| formula | symmetry | system | method | remark | result | experimental value |
|---|---|---|---|---|---|---|
| CaBiS2F | P4/nmm | 2D form, 2 layers thick | PBE+D3(BJ) | - | ionization potential (IP) 4.94 eV | - |
| ilmenite-type LiNbO3(10-11) | R-3 | 13.0 Å slab | rev-vdW-DF2 | - | ionization potential (IP) 7.69 eV | - |
| Al2Au | I4/mcm | - | DFT (r2SCAN) | - | average DOS within approximately ±0.4 eV of the Fermi level 0.320 states/eV per atom | - |
| rutile HfO2 | P42/mnm | - | RPBE | - | calculated direct gap Eg,dir 4.087 eV | HfO2 (monoclinic, P21/c): smallest direct gap 5.61 eV (powder, 300 K, diffuse reflectance) |
| Al6C3N2 | R-3m | point defect Si_N, 1 out of 6 | WC | doubtful: it includes the strain energy of another functional's geometry | substitutional energy 5.59 eV | - |
| wolframite-type ZnWO4(001) | - | 7.4 Å slab | DFT (PBEsol) | - | average nearest-neighbor distance 1.857 Å; geometric slab thickness excluding atomic radii 6.771 Å; shortest interatomic distance 1.772 Å | - |
| AuAg9In2 | P4/mmm | neutral Ag vacancy (site 1 of 4), 24-atom cell, from the pure elements | PET-MAD-S 1.6 (machine-learned potential) | - | E_f 0.66 eV | - |
| Nb | - | (111) film, about 10 Å thick, with W for the outermost Nb | revPBE | - | average DOS within approximately ±0.2 eV of the Fermi level 1.103 states/eV per atom | - |